Calculations on B1 BaSe ((001) in-plane biaxial strain of +2.4%) with GW (G₀W₀@PBE) yield a calculated direct band gap of 3.504 eV. Experiment gives unstrained BaSe (NaCl type, Fm-3m) a smallest direct gap of 3.66 eV (single crystal, 2 K, direct gap at X point).
With DFT-PBE, we obtain for wurtzite InSb ((10-10) in-plane biaxial strain of +1%) (remark: without LO-TO splitting) an ω_max(Γ) of 164 cm⁻¹. As measured, unstrained InSb (F-43m) has a highest zone-centre phonon of 179.5 cm⁻¹ (300 K, THz-TDS and far-FTIR reflectivity).
Calculations on Heusler AuCuZn2 (under uniaxial strain of +2% in the [111] direction, other dimensions fixed) with DFT-PBE (remark: doubtful) yield an E(ε) − E(0) of 1.199 meV per atom and an axial stress under uniaxial loading (tensile positive) of 2.767 GPa.
Calculations on ordered InTe0.25Se0.25S0.5 (P3m1) with PBE+D3(BJ) yield an a-axis length of 4.022 Å, a unit cell dimension c of 32.81 Å, a crystal density of 5.274 g/cm^3 and an average nearest-neighbour interatomic distance of 2.642 Å.
Calculations on MgScPtSi (P63mc) (-3% uniaxial strain along [1-100]) with DFT (r2SCAN) yield a N(E) within ~0.2 eV of EF of 0.288 states/eV per atom.
Calculations on Ir2TlSn2 (P-3m1) with PET-OMat-S (machine-learned potential) yield a formation energy per atom of 0.04 eV atom⁻¹.
With hybrid DFT (HSE06), we obtain for a 2D sheet of ordered VSe1.5Te0.5 a largest single-site spin moment (m_max) of 1.396 μB.
Calculations on Cu4CoPtNi2 (P4mm) with DFT-PBE yield a formation energy per atom of 0.08 eV atom⁻¹.
With DFT-PBE, we obtain for IrPt3Al4 (Pm) a formation energy per atom of -0.86 eV atom⁻¹.
With WC, we obtain for wurtzite ZnO (P63mc) a hole effective mass (harmonic mean over directions) of 0.399 mₑ. As measured, it has a hole mass of 0.59 m_e (wurtzite, single value).
With PBEsol+D3(BJ), we obtain for In2GaAlO6 (R3) a CBM effective mass of 0.23 mₑ.
With HSE06@PBE, we obtain for a sheet of GaP a calculated energy gap of 2.11 eV.
Calculations on Hf2Ag (I4/mmm) (P = 1.5 GPa) with DFT-PBE yield a N(E) within ~0.2 eV of EF of 0.411 states/eV per atom and a Fermi-surface average of vF of 4.710 10⁵ m/s.
With PET-OMat-S+D3(BJ) (machine-learned potential), we obtain for ordered WS1.25Se0.75 (Pm) ((001) in-plane biaxial strain of +2%) an E(ε) − E(0) of 11.12 meV per atom and a direction-averaged in-plane stress σip (positive for tension) of 4.686 GPa.
Calculations on PbCdS2 (P3m1) with PBE0 yield a calculated energy gap of 2.48 eV.
Calculations on ordered Ga0.5Al0.5As (P3m1) ((0001) in-plane biaxial strain of +1.5%) with PET-OMat-S (machine-learned potential) yield an E(ε) − E(0) of 4.771 meV per atom and a direction-averaged in-plane stress σip (positive for tension) of 2.121 GPa.